When ScHf2TaO8 [I-4] is calculated with GGA-PBEsol, the volume per atom is 10.7 Å³ per atom.
We ran GGA-PBEsol on orthorhombic AlPtMo3Nb3 [Pmm2, orthorhombic] (under uniaxial strain of -3% in the [100] direction) and found that its volume per atom is 15.7 Å³ per atom.
Experimentally, Cd (P63/mmc) has a volume of 21.59 Å³/atom (diffraction). We ran r²SCAN on hcp Cd [P63/mmc] and found that its volume per atom is 22.0 Å³ per atom.
As measured, SnNiCu2 (Fm-3m) has a volume of 13.26 Å³/atom (diffraction). When cubic SnNiCu2 [Fm-3m, cubic] is calculated with PET-OMat-S (machine-learned potential), the volume per atom is 13.9 Å³ per atom.
Experiment gives unstrained Ta (P-421m) a volume of 18.34 Å³/atom (diffraction). When β-tantalum metal [P42/mnm, tetragonal] (under uniaxial strain of -3% in the [001] direction) is calculated with GGA-PBEsol, the volume per atom is 17.9 Å³ per atom.
When tetragonal Pb4As2O [I4/mmm, tetragonal] is calculated with GGA-PBEsol, the volume per atom is 25.3 Å³ per atom.
We ran MACE-MPA-0 (machine-learned potential) on orthorhombic AgMo [Cmmm, orthorhombic] (+1.6% equibiaxial strain in (001)) and found that its volume per atom is 16.8 Å³ per atom.
When tetragonal Mn2BaSb2 [I4/mmm, tetragonal] (under uniaxial strain of +2.4% in the [110] direction) is calculated with GGA-PBEsol (remark: not the ground state), the volume per atom is 24.9 Å³ per atom.
We ran MACE-MPA-0 (machine-learned potential) on rhombohedral NbMoCN [R3m, rhombohedral] and found that its volume per atom is 10.7 Å³ per atom.
When SnAuLu (F-43m) is measured, the volume is 23.58 Å³/atom (diffraction). We ran PET-OMAD-S (machine-learned potential) on cubic SnAuLu [F-43m, cubic] and found that its volume per atom is 23.6 Å³ per atom.
When rhombohedral Ag5As [R32, rhombohedral] (+1.6% equibiaxial strain in (0001)) is calculated with PET-OMAD-S (machine-learned potential), the volume per atom is 17.1 Å³ per atom.
When GePb3 [P-4m2] (at 1 GPa) is calculated with GGA-PBEsol, the volume per atom is 35.0 Å³ per atom.
We ran GGA-PBEsol on monoclinic TiZrHfSiO8 [P2, monoclinic] (+1% equibiaxial strain in (100)) and found that its volume per atom is 12.0 Å³ per atom.
When orthorhombic NbSi [Cmmm, orthorhombic] is calculated with r²SCAN, the volume per atom is 15.7 Å³ per atom.
We ran PET-OMAD-S (machine-learned potential) on monoclinic Zn4SnSeTe4 [Cm, monoclinic] and found that its volume per atom is 26.1 Å³ per atom.
When rhombohedral Ga5PAs2Sb2 [R3m, rhombohedral] (at p = 6 GPa) is calculated with GGA-PBE, the volume per atom is 23.4 Å³ per atom.